First-principles data

DFT (PBEsol) predicts that Mg2ZnO3 (No. 164) (+3% (0001) biaxial strain, out-of-plane dimension fixed) has a mean electron effective mass of 0.28 m_e.
r2SCAN meta-GGA gives ordered Nb0.5Ta0.5W (No. 10) (-2.4% biaxial strain parallel to (001)) a lattice constant a of 2.738 Å, a lattice constant b of 4.445 Å, a lattice constant c of 5.500 Å, a density of 16.09 g/cm³, a mean distance to the nearest neighbour of 2.738 Å and a shortest distance from W to its first shell of neighbours of 2.738 Å.
r2SCAN meta-GGA predicts that KScTi2O6 (No. 38) has a hole mass (harmonic mean over directions) of 1.690 m_e.
SCAN predicts that scandium aluminate (ScAlO3) (No. 140) has a formation energy of -3.5 eV/atom.
HSE06@PBE predicts that arsenic triiodide (AsI3) (No. 148) (uniaxially strained by -1.6% along [1-100]) has a calculated smallest direct gap of 2.919 eV.
DFT (PBEsol) predicts that LaNiGa2 (Cmmm) (at 12 GPa) has a density of states within about 0.2 eV of the Fermi level of 0.679 states/eV per atom.
r2SCAN meta-GGA gives YBaPI2 (No. 187) (at 6 GPa) a hole mass (harmonic mean over directions) of 0.242 m_e.
PET-OMat-S (machine-learned potential) gives B1-MoN (Fm-3m) a volume of 10 Å³/atom. As measured, MoN (P63mc) has a volume of 10.01 Å³/atom (diffraction).